formula	symmetry	system	observed	functional	remark	result
Nb4CoAg2	Cmmm, #65	-	-	HSE06 hybrid DFT	-	electronic density of states near the Fermi level (within about 0.4 eV) 0.734 states/eV per atom; G_VRH 83.16 GPa; Hill Young's modulus EH 216.0 GPa; highest zone-center phonon frequency of the computed cell 318.1 cm^-1; mixing enthalpy with respect to P6/mmm Nb4Co3 and P6/mmm Nb4Ag3 86.57 meV per atom; Hill-averaged Poisson ratio 0.299
La5CoSn	P4/mmm, #123	neutral Sn on the Co site (SnCo), 28-atom cell	-	PBEsol+DMFT	-	largest long-lived d-shell local moment in the paramagnetic state 0.160 μB; largest instantaneous d-shell magnetic moment 1.474 μB
HfPt2S2Se4	C2/m, #12	ultrathin sheet, 1 layer	-	MS-PBEl	-	E_vac − E_CBM 4.33 eV
Mg3Zn8Ga	Cm, #8	neutral Mg vacancy defect (VMg) (next to 1 Ga, 3 Mg and 12 Zn), 36-atom cell, from the pure elements	-	DFT-LDA	doubtful: it includes the strain energy of another functional's geometry	defect formation energy 1.89 eV
ScAlN2	Pmc2_1, #26	Fe replacing Al (FeAl), 1 in 8	-	r2SCAN meta-GGA	doubtful: it includes the strain energy of another functional's geometry	ΔE_sub 3.03 eV
Ge4Si11C	Cm, #8	-	-	HISS	-	electronic density of states near the Fermi level (within about 0.4 eV) 0.012 states/eV per atom
IrP2	P2_1/c, #14	-	a = 5.74, b = 5.79, c = 5.85 Å (powder, on the paper's own axes)	r2SCAN meta-GGA	-	lattice parameter along the a axis 5.770 Å; lattice parameter b 5.806 Å; c-axis lattice parameter 5.870 Å
GaAlNAs	Pmn2_1, #31	(100) surface plane, 3.5 Å film	-	DFT (PBEsol)	-	E_surf 0.67 J m⁻²
Hf2Mn3Ga	P6_3/mmc, #194	(10-10) surface plane, 8.5 Å film	-	r2SCAN meta-GGA	-	magnetic moment per atom 1.41 μ_B/atom
LaInOSe2	P4/nmm, #129	(100) surface plane, 4.1 Å film	-	DFT-LDA	doubtful: it includes the strain energy of another functional's geometry	E_surf 0.48 J m⁻²
Hf2SnS6	P-31m, #162	ultrathin sheet, 3 layers	-	r2SCAN+D3(BJ)	-	E_vac − E_CBM 5.84 eV
Sn3SiO8	P3, #143	-	-	DD-RSH-CAM	-	calculated band-gap energy 6.95 eV
Mn5Fe2	C2/c, #15	(001) surface plane, 9.4 Å film	-	MEAM (force field)	-	E_surf 1.83 J m⁻²
Ge4Si7C	R3, #146	neutral Si vacancy defect (VSi) (site 3 of 5), 24-atom cell	-	DFT (PBEsol)	doubtful	M_tot per cell 0.352 μB; max. atomic spin moment ms 0.065 μB
hexagonal MgB2	-	Ga replacing B (GaB), 1 in 48	-	TM	doubtful: it includes the strain energy of another functional's geometry	ΔE_sub 2.14 eV
Ag2SnSbTe4	P2/m, #10	-	-	MS0	-	electronic density of states near the Fermi level (within about 0.4 eV) 0.319 states/eV per atom